- Sc2Ni2Ga [Immm]: r²SCAN volume per atom 15.8 Å3/atom
- Cu3Cs3Sb2 [R-3m]: HSE volume per atom 35.9 Å3/atom
- VEu2O4 [I4/mmm]: r²SCAN volume per atom 12.8 Å3/atom; vs experiment: volume = 13.06 Å³/atom (diffraction)
- BaFeS2O8 [R-3]: r²SCAN+U volume per atom 12.9 Å3/atom
- BiLaBa2O6 [Fm-3m]: HSE volume per atom 17.1 Å3/atom
- VTiF6 [R-3]: r²SCAN+U volume per atom 13.8 Å3/atom
- InTlBrCl [P21/m]: r²SCAN+rVV10 volume per atom 30.4 Å3/atom
- β-Ag3SBr: r²SCAN+rVV10 volume per atom 22.6 Å3/atom